Calculated properties

| Compound | Symmetry | Case | Functional | Remark | Result | measured |
|---|---|---|---|---|---|---|
| MnFe₈Pd₂Ni | Pmm2, orthorhombic | +1.2% axial strain in the [001] direction | MACE-MPA-0 (machine-learned potential) | - | volume 12.4 Å³ per atom | - |
| K₂Au₂ZrTe₄ | C222, orthorhombic | - | LAK | - | formation energy -0.76 eV per atom | - |
| Bi₃NbO₇ | C222₁, orthorhombic | - | GGA-PBEsol | - | formation energy -1.81 eV per atom | - |
| CdZn3S4 | P-4m2 | - | Stillinger-Weber (force field) | - | shear modulus (Hill average) 27.62 GPa; Young's modulus (Hill average) 73.85 GPa; elastic constant C11 127.3 GPa; elastic constant C12 47.17 GPa; elastic constant C13 56.84 GPa; elastic constant C33 104.3 GPa | - |
| Pt₂Ag₅Au₅ | Pmmm, orthorhombic | +1% axial strain in the [010] direction | GGA-PBEsol | - | calculated band gap 0.00 eV | - |
| HfPdSb | P6̄2m, hexagonal | - | BLYP | - | density of states within about 0.2 eV of the Fermi level 0.770 states/eV per atom | - |
| C₄H₁₀N₂O₄ | Pccn, orthorhombic | +2% equibiaxial strain in (010), other strain components zero | rVV10 | - | electron effective mass 3.11 electron masses | - |
| Al2BAs3 | Imm2 | +0.75% shear strain between [001] and [100] | GGA-PBEsol | without LO-TO splitting | highest zone-center phonon 598 cm⁻¹ | - |
| Sr₂MnNbO₆ | I4/m, tetragonal | - | GGA-PBEsol | - | reflectance at 589 nm 17.86 %; refractive index at 589 nm 2.459; extinction coefficient at 589 nm 0.095; refractive index at 193 nm 1.657; extinction coefficient at 193 nm 0.781 | - |
| CrVNbN₃ | I4mm, tetragonal | fixed CrTiNbN₃ cell | r2SCAN meta-GGA | doubtful | orbital moment of the most magnetic element -0.023 μB | - |
| HfMo2Si3C6 | P3m1 | - | r2SCAN meta-GGA | - | volume 12.0 Å³ per atom | - |
| Cr₃MnSe₈ | R3̄m, rhombohedral | - | HSE06 hybrid DFT | - | calculated band gap 0.00 eV | - |
| Ga₄AlN₂As₃ | Imm2, orthorhombic | - | GGA-PBEsol | - | shear modulus (Hill average) 53.69 GPa; Young's modulus (Hill average) 136.7 GPa; Poisson's ratio (Hill average) 0.273; Vickers hardness (empirical estimate) 8.108 GPa; longitudinal speed of sound in a polycrystal 5.656 km/s | - |
| Bi₂O₂Se | I4/mmm, tetragonal | shear strain of +2.25% between the [001] and [100] directions | LAK | - | electron effective mass 0.20 electron masses | unstrained Bi2O2Se (I4/mmm): electron mass 0.13 m_e (in the basal plane, Shubnikov-de Haas oscillations) |
| As₂TeO₆ | Cmce, orthorhombic | - | HSE06 hybrid DFT | - | calculated smallest direct gap 1.921 eV; median energy of the optical transitions 8.256 eV | - |
| AgSnSb | P3m1, trigonal | +1% equibiaxial strain in (0001), other strain components zero | HSE06 hybrid DFT | - | density of states within about 0.2 eV of the Fermi level 0.367 states/eV per atom; mean Fermi velocity 8.941 10⁵ m/s | - |
| B4NAsSb2 | Amm2 | - | HSE06 hybrid DFT | - | density of states within about 0.2 eV of the Fermi level 0.044 states/eV per atom | - |
| Al₂NP | R3m, rhombohedral | - | WC | - | formation energy -0.78 eV per atom | - |
| RbTe | Pbam, orthorhombic | +1.6% axial strain in the [100] direction | GGA-PBEsol | - | hole mass (harmonic mean over directions) 0.557 m_e; energy relative to the unstrained cell 0.507 meV/atom; uniaxial stress, positive in tension 0.277 GPa | - |
| NiO₂F | C222₁, orthorhombic | - | SCAN+rVV10 | - | density of states within about 0.2 eV of the Fermi level 0.523 states/eV per atom | - |
| RbScTe₂ | P6₃/mmc, hexagonal | - | HSE06 hybrid DFT | - | calculated smallest direct gap 2.296 eV; hole mass (harmonic mean over directions) 0.354 m_e | - |
| Mg₃HgS₃Se | Amm2, orthorhombic | fixed Cd₃HgS₃Se cell | PET-OMat-S (machine-learned potential) | - | bulk modulus 34 GPa | - |
| FeMn4Ni4 | I4/mmm | - | GGA-PBEsol | not the ground state; doubtful | density 9.216 g/cm³; mean distance to the nearest neighbour 2.396 Å; lattice constant a 7.303 Å; lattice constant c 3.449 Å; mean distance from the Mn site to its 12 nearest neighbours 2.431 Å | - |
| MnIr₂Sn₄ | R3̄m, rhombohedral | - | HSE06 hybrid DFT | not the ground state; doubtful: it relaxed to a cell whose proportions differ from the given one's by over 8% | density of states within about 0.2 eV of the Fermi level 0.214 states/eV per atom; spin polarisation near the Fermi level -26.89 %; largest spin moment on one atom 4.359 μB | - |